First-principles data

monoclinic Ga2S2Se (Cc) by Hartree-Fock => lowest Γ-point phonon frequency excluding acoustic modes (imaginary reported as negative) 73.61 1/cm
tetragonal Cs2CaCdP2 (P-4m2) by PBEsol => ΔEf -0.6 eV/atom
trigonal RbNaZnF6 (P312), on the lattice of RbNaHgF6 by optPBE-vdW (remark: doubtful: a missing or small moment may come from starting with too little spin, or none) => mean density of states in a window of roughly ±0.2 eV centred on EF 2.370 states/eV per atom
orthorhombic WRuAg2 (Ama2) by HSE06 => theoretical energy gap 0.0 eV
rhombohedral Ti3Se (R-3c) by WC => theoretical energy gap 0.0 eV
rhombohedral Ba2AgP (R3m) by WC => ΔEf -0.6 eV/atom
rhombohedral MnMgC2O6 (R-3) by HISS => magnetic moment 0.5 μ_B/atom
CdCu2ZnO4 (P-42m) by PBEsol+DMFT => largest screened d-shell local moment in the paramagnetic phase 0.872 μ_B, largest equal-time local magnetic moment of any d shell 0.947 μ_B
Zr2SiGeO8 (I-4) by LDA => ΔEf -3.2 eV/atom
trigonal ZnHfN2 (P3m1) by PBEsol => ΔEf -1.1 eV/atom
tetragonal Sc2CrAuC (P4/mmm), at 4 GPa by r²SCAN (remark: doubtful: differences from other cells or methods may come from unequal k-meshes, smearings or other settings) => maximum spin magnetic moment on a single atom 2.302 μ_B
cubic K2NaAgF6 (Fm-3m), on the lattice of K2NaCuF6 by SCAN (remark: doubtful: a missing or small moment may come from starting with too little spin, or none) => mean density of states in a window of roughly ±0.2 eV centred on EF 0.883 states/eV per atom
tetragonal titanium orthosilicate (TiSiO4) (I41/a) by PET-OMat-S (machine-learned potential) => average volume per atom 9 A^3/atom
TiSi2-type titanium digermanide by r²SCAN => average volume per atom 16 A^3/atom [experimental value: volume = 15.97 Å³/atom (diffraction)]
tetragonal Mg2La3Ag (P4/mmm) by r²SCAN => ΔEf -0.2 eV/atom
NbAl (P4/nmm) by PBEsol => mean density of states in a window of roughly ±0.2 eV centred on EF 0.764 states/eV per atom, ⟨vF⟩ 3.806 10⁵ m/s, direction-averaged ωp 4.581 eV, free-carrier plasma energy in the ab plane 4.892 eV, free-carrier plasma energy in the c direction 3.883 eV, ⟨ρλ⟩ (orientational average) 9.887 10⁻¹⁶ Ω m²
orthorhombic lead(II) oxide by HSE06 => theoretical energy gap 3.0 eV [experimental value: band gap = 2.8 eV (massicot)]
orthorhombic Pd5Hg (Cmmm) by PET-OMat-S (machine-learned potential) => ΔEf -0.1 eV/atom
tetragonal CaSn2S3 (I4/mmm) by PET-OMAD-S (machine-learned potential) => elastic tensor component C44 10.31 GPa, VRH Poisson's ratio 0.312, longitudinal sound speed in the polycrystalline material 4.560 km/s, shear sound speed (polycrystalline) 2.386 km/s, elastic Debye temperature θD 277.9 K
tetragonal Ba2OTe (P4/nmm) by r²SCAN (remark: without LO-TO splitting) => top zone-centre optical mode 372 1/cm
zinc-blende gallium nitride (F-43m) by vdW-DF3-opt2 => average volume per atom 12 A^3/atom [experimental value: GaN (P63mc): volume = 11.52 Å³/atom (diffraction)]
KInS (P21/m) by PBEsol => theoretical Eg^dir 1.006 eV
RbMgH2Cl (P4/mmm) by r²SCAN => theoretical energy gap 2.6 eV
tetragonal Ga4BP5 (I-4) by PET-MAD-S 1.6 (machine-learned potential) => G_VRH 63.95 GPa, VRH Young's modulus 155.4 GPa, elastic tensor component C11 162.1 GPa, elastic tensor component C12 47.67 GPa, elastic tensor component C13 60.99 GPa, elastic tensor component C33 153.9 GPa